Simulation summary

We ran PBEsol on Ga1 N4 Sc3 (space group R-3m) (on the lattice of Sc3InN4) and found that its static dielectric constant ε_0 is 76. We ran Stillinger-Weber (force field) on Cd5 S1 Te4 (space group R3m) (+0.8% uniaxial strain along [11-20]) and found that its volume per atom is 32 Å³/atom. We ran PBEsol on GdYN2 (space group P-6m2) and found that its C44 is 91.81 GPa and its maximum spin magnetic moment on a single atom is 6.785 μB. When Cl1 H1 Sr1 (space group P4/nmm) is calculated with HSE06@PBE, the computed minimum direct energy gap is 5.123 eV. When zinc-blende AlP (+2% biaxial strain in the (001) plane) is calculated with PBEsol (remark: without LO-TO splitting), the ω_max(Γ) is 428 cm⁻¹. In experiments on unstrained AlP (zincblende, F-43m), the zone-centre TO phonon is 439.4 cm⁻¹ (single crystal). We ran PBE on Al2 Ga1 N3 (space group Pm) (+0.5% uniaxial strain along [010]) and found that its electron effective mass is 0.26 m₀. We ran r2SCAN on PbTi2SnO6 (space group P4/mmm) (at 6 GPa) and found that its a is 3.887 Å, its cell length c is 7.774 Å, its density is 7.317 g cm⁻³, its average nearest-neighbor distance is 2.101 Å, its shortest center-to-vertex distance in the O coordination polyhedron is 1.934 Å and its longest O–neighbour distance in the first coordination sphere is 1.953 Å. When LuCoMnO4 (space group R3m) (-1.5% biaxial strain in the (0001) plane) is calculated with WC, the maximum spin magnetic moment on a single atom is 3.607 μB. When Al5 N2 P3 (space group R3m) is calculated with PET-MAD-S 1.6 (machine-learned potential), the lowest zone-centre optic mode frequency (negative when imaginary) is 82.71 cm⁻¹. We ran LDA on Ga1 In2 N3 (space group P-3m1) (+2.25% biaxial strain in the (10-10) plane, other dimensions held) (remark: without LO-TO splitting) and found that its ω_max(Γ) is 538 cm⁻¹. When Ag1 Bi1 Ni3 (space group P-6m2) is calculated with LDA, the electronic density of states near the Fermi level (within about 0.2 eV) is 0.760 states/eV per atom. We ran non-SCC DFTB (tight binding) on SiO2 (space group P6222) (+1.5% biaxial strain in the (11-20) plane) and found that its volume per atom is 13 Å³/atom. In experiments on unstrained SiO2 (P6222), the volume is 13.23 Å³/atom (diffraction). When Al1 As1 O3 (space group R3m) (at 4.5 GPa) is calculated with PBEsol+D3(BJ), the electron effective mass is 0.63 m₀. We ran MACE-MPA-0+D3(BJ) (machine-learned potential) on Cs2RbI3 (space group I4/mmm) (+3% uniaxial strain along [001], other dimensions held) and found that its lowest zone-centre optic mode frequency (negative when imaginary) is 17.47 cm⁻¹. We ran GFN1-xTB (tight binding) on beta-Si₃N₄ (space group P6₃/m) (at 6 GPa) and found that its volume per atom is 11 Å³/atom. Experiment gives Si3N4 (P63/m) at ambient pressure a volume of 10.39 Å³/atom (150 K, diffraction). We ran PBEsol on Cd3Mg4S4Se3 (space group R3m) and found that its m_h* (harmonic average over directions) is 0.436 m₀. When As2 Cl2 V1 W1 (space group P-6m2) (at 4 GPa) is calculated with LDA, the electronic density of states near the Fermi level (within about 0.2 eV) is 0.599 states/eV per atom. We ran PET-OMat-S (machine-learned potential) on In2GaAlSb4 (space group P1) and found that its G_H is 21.74 GPa, its modulus of elasticity (Hill average) is 55.24 GPa, its Γ-point frequency of the computational cell's topmost phonon branch is 289.8 cm⁻¹ and its energy relative to the ordered Pm structure is 0.531 meV/atom. We ran r2SCAN on Cs3V3C2O12 (space group P-62m) and found that its net spin moment is 0.1 Bohr magnetons per atom. We ran PBE on cubic Li₃Sb (+2.4% biaxial strain in the (111) plane) and found that its m_h* (harmonic average over directions) is 0.282 m₀, its E_strained − E_unstrained is 5.319 meV/atom and its average of the two in-plane principal stresses (tension taken as positive) is 2.068 GPa. We ran LDA on B1 N2 Sb1 (space group Pmmn) and found that its electronic density of states near the Fermi level (within about 0.2 eV) is 0.262 states/eV per atom. When zinc-blende GaP is calculated with r2SCAN, the volume per atom is 20 Å³/atom. In experiments on it, the volume is 20.24 Å³/atom (diffraction). When Cr1 Ge2 Se3 (space group Immm) is calculated with PBEsol, the computed band gap is 0.0 eV. When AuZn2 (space group I4/mmm) (+2.25% uniaxial strain along [110], other dimensions held) is calculated with vdW-DF-cx (remark: without LO-TO splitting), the ω_max(Γ) is 210 cm⁻¹.